Computed values

| formula | measured | theory | mean atomic volume [Å³/atom] |
|---|---|---|---|
| lithium niobate-type MgTiO3 | MgTiO3 (R-3): volume = 10.25 Å³/atom (diffraction) | MACE-MPA-0 (machine-learned potential) | 10.6 |